- Mn2Co4GeSi (R-3m): r²SCAN largest atomic moment 3.11 μB, magnetisation 1.30 T, size of the spin polarisation at Fermi level 97 %, lead of parallel spins over the best other order 167 meV per magnetic atom
- barium strontium niobium oxide Ba<sub>3</sub>SrNb<sub>2</sub>O<sub>9</sub> (P321, #150), temperature: 600: Boltzmann equation in PET-MAD, on a structure that the potential relaxed and DFT didn't mean width of the phonons, as a share of their frequency, at 600 K by the Boltzmann equation in a learned potential 9.24 %
- lithium fluoride (P6<sub>3</sub>/mmc, #194): r²SCAN shear modulus 28 GPa, Young's modulus 73 GPa [experiment: LiF (Fm-3m): shear modulus = 49 GPa, Young's modulus = 91 GPa]
- half-Heusler TiNiPb (F-43m): r²SCAN bulk modulus 125 GPa
- half-Heusler NiLuSb (F-43m, #216): AMSET without the carriers' screening of phonons (r2SCAN's bands fitted to HSE06's, with spin-orbit coupling) mobility of holes at 300 K by AMSET 574 cm²/(V s), peak power factor with holes at 300 K by AMSET 28.7 μW/(cm K²), Seebeck coefficient with 10¹⁹ holes per cm³ at 300 K by AMSET 221 μV/K, peak figure of merit with holes at 300 K for an assumed lattice 0.50, mobility of holes at 300 K by AMSET along the second-best axis 574 cm²/(V s), rate at which polar phonons scatter holes in the pure crystal at 300 K 9.8 per ps [experiment: hole mobility = 107 cm²/(V s) (polycrystal, 300 K, Hall mobility, Hall coefficient and conductivity)]
- ScZrTc3Ru (P63mc): r²SCAN density 8.81 g/cm³, energy above competing phases 32 meV/atom, cohesive energy 6.20 eV/atom, states at Fermi level 0.69 per eV per atom
- calcium titanium oxide CaTi<sub>2</sub>O<sub>5</sub> (Pmmn, #59): r2SCANh calculated band gap 4.52 eV
- MgKHF<sub>2</sub> (P6<sub>3</sub>/mmc, #194): HSE calculated band gap 5.82 eV
- Ir3Si5 (P-4n2): GGA-PBEsol formation energy -0.26 eV/atom
- barium lead titanium oxide Ba<sub>2</sub>PbTiO<sub>6</sub> (Pmc2<sub>1</sub>, #26): HSE calculated band gap 1.84 eV
- thulium yttrium actinium oxide TmY<sub>7</sub>Ac<sub>8</sub>O<sub>24</sub> (P-1, #2): the free ion's multiplets free f ion's effective moment at 300 K 7.6 μB
- antiperovskite ZnNi<sub>3</sub>N: GGA-PBEsol logarithmic mean energy of the phonons that couple 13.7 meV, London penetration depth without defects 80 nm, coherence length without defects 17 nm, spread of the superconducting gap over the Fermi surface 85 %, product of λ and the phonons' mean square energy 443 meV²
- TaNb6Al (R-3m): r²SCAN logarithmic mean energy of the phonons that couple in r2SCAN 15.0 meV, London penetration depth without defects in r2SCAN 52 nm, coherence length without defects in r2SCAN 28 nm, spread of the superconducting gap over the Fermi surface in r2SCAN 19 %, product of λ and the phonons' mean square energy in r2SCAN 292 meV², depairing current density without defects 135 MA/cm²
- TaMo2 (Cmcm): r²SCAN volume 16.3 Å³/atom
- Ni<sub>6</sub>Li<sub>13</sub>Ge<sub>5</sub>O<sub>21</sub>F<sub>3</sub> (Cm, #8): a learned potential, Reuss's bound at 300 K, on a structure that the potential relaxed and DFT didn't Reuss bulk modulus at 300 K by a learned potential 121.9 GPa
- tritungsten carbide (R-3c, #167): r²SCAN magnetic moment 0.00 μB/atom
- Ti2WB2C2 (P-6m2): r²SCAN magnetic moment 0.00 μB/atom
- Au<sub>4</sub>Cd<sub>3</sub>Zn intermetallic (Cmmm, #65): r²SCAN root-mean-square Fermi velocity 13.28 10⁵ m/s, plasma frequency along a 7.88 eV, plasma frequency along b 7.95 eV, plasma frequency along c 7.96 eV
- yttrium rhodium iridium telluride Y<sub>2</sub>RhIrTe<sub>2</sub> (I-42d, #122): r2SCAN+rVV10 magnetic moment 0.00 μB/atom
- titanium niobium telluride TiNbTe<sub>3</sub> (Cm, #8): r2SCAN+rVV10 (remark: the magnetic order is undecided) magnetic moment 0.18 μB/atom
- scandium rhenium carbide ScReC<sub>2</sub> (P6<sub>3</sub>/mmc, #194): r²SCAN density 9.90 g/cm³, energy above competing phases 1 meV/atom, cohesive energy 7.15 eV/atom, states at Fermi level 0.05 per eV per atom
- Sr<sub>4</sub>Sb<sub>2</sub>Te (I-42d, #122): r2SCAN+rVV10 shear modulus 23 GPa, Young's modulus 58 GPa
- Pd<sub>2</sub>CuZn<sub>2</sub>Al intermetallic (P4/mmm, #123): r²SCAN bulk modulus 153 GPa
- SnGeSi4 (R-3m): r²SCAN shear modulus 55 GPa, Young's modulus 133 GPa
- nickel oxide Ni<sub>14</sub>O<sub>15</sub> (I4/m, #87): r²SCAN formation energy -1.13 eV/atom
- columbite-type nickel metavanadate (Pbcn, #60): r2SCAN+U (remark: the magnetic order is undecided) lead of parallel spins over the best other order 0.0 meV per magnetic atom
- AgGaTe2 (R3m): HSE06+D3 density 6.83 g/cm³, energy above competing phases 177 meV/atom [experiment: AgGaTe2 (chalcopyrite, I-42d): density = 6.05 g/cm³ (X-ray)]
- 2H-molybdenum disulfide: HSE06, on the structure from r2SCAN+rVV10, of the electrons alone, at long wavelengths birefringence in HSE06 1.452, refractive index in HSE06 3.364 [experiment: size of the birefringence = 2.3 (single crystal), refractive index = 4.7 (hexagonal, at 589 nm, single value for anisotropic crystal)]
- η-aluminum fluoride, temperature: 300: r²SCAN lattice thermal conductivity in its best direction at 300 K by the Boltzmann equation in r2SCAN 13.97 W/(m K), mean lattice thermal conductivity with one isotope of each element at 300 K by the Boltzmann equation in r2SCAN 13.97 W/(m K), share of the heat-carrying phonons' scattering that is by four-phonon collisions at 300 K by the Boltzmann equation in r2SCAN 4.2 %, free path beyond which half of the heat is carried at 300 K by the Boltzmann equation in r2SCAN 52.9 nm, lattice thermal conductivity along a at 300 K by the Boltzmann equation in r2SCAN 13.97 W/(m K), lattice thermal conductivity along b at 300 K by the Boltzmann equation in r2SCAN 13.97 W/(m K) [experiment: AlF3 (phase not stated): thermal conductivity = 0.31 W/(m K) (cross-plane, 0.194-0.544 um film on sapphire)]
- Al<sub>2</sub>GeO<sub>5</sub> (C2/c, #15), temperature: 300: r²SCAN lattice thermal conductivity in its best direction at 300 K by the Boltzmann equation in r2SCAN 17.39 W/(m K), mean lattice thermal conductivity with one isotope of each element at 300 K by the Boltzmann equation in r2SCAN 15.82 W/(m K), share of the heat-carrying phonons' scattering that is by four-phonon collisions at 300 K by the Boltzmann equation in r2SCAN 2.9 %, free path beyond which half of the heat is carried at 300 K by the Boltzmann equation in r2SCAN 50.6 nm, lattice thermal conductivity along a at 300 K by the Boltzmann equation in r2SCAN 15.79 W/(m K), lattice thermal conductivity along b at 300 K by the Boltzmann equation in r2SCAN 14.27 W/(m K)
- CaLaPt intermetallic (P4/mmm, #123), (001) surface plane: r²SCAN surface energy 0.70 J/m2
- manganese vanadium oxide MnV<sub>5</sub>O<sub>12</sub> (Pm, #6): r2SCANh calculated band gap 1.31 eV